Calculated properties

We ran PET-MAD-S 1.6 (machine-learned potential) on AgCd$_{2}$AlSe$_{4}$ (Amm2) and found that its atomic volume is 27.0 Å3/atom.
We ran GAM on Sn$_{3}$Pb (I-42d) and found that its atomic volume is 32.2 Å3/atom.
When Mo4SeTe7 (P3m1) (-3.6% biaxial strain in the (0001) plane) is calculated with r²SCAN+rVV10, the atomic volume is 23.8 Å3/atom.
We ran r²SCAN+SOC on La$_{5}$Cu$_{4}$Al (P4/mmm) and found that its atomic volume is 24.9 Å3/atom.
We ran r²SCAN+SOC on Zr2S (P63/mmc) (at 7.5 GPa) and found that its atomic volume is 19.4 Å3/atom.
When Sc$_{3}$Mn$_{2}$IrSnGe$_{2}$ (Amm2) is calculated with MACE-MPA-0 (machine-learned potential), the atomic volume is 17.6 Å3/atom.
We ran r2SCAN meta-GGA on Cd$_{3}$Hg$_{5}$S$_{7}$Se (P3m1) and found that its atomic volume is 26.3 Å3/atom.
When ScSb$_{3}$Se$_{4}$Te$_{2}$ (Cm) is calculated with PET-OMat-S+D3(BJ) (machine-learned potential), the atomic volume is 27.7 Å3/atom.
We ran r2SCAN meta-GGA on Hf$_{3}$Zr$_{3}$CoBi$_{2}$ (P-62m) (-1% biaxial strain in the (0001) plane) and found that its atomic volume is 21.4 Å3/atom.
We ran DFT-LDA on zinc-blende ZnSe and found that its atomic volume is 21.8 Å3/atom. When ZnSe (F-43m) is measured, the volume is 22.76 Å³/atom (diffraction).
We ran vdW-DF-cx on CaPbTe$_{2}$ (P4/mmm) and found that its atomic volume is 33.1 Å3/atom.
When ScTaPd$_{6}$ (P4/mmm) is calculated with DFT (PBEsol), the atomic volume is 15.1 Å3/atom.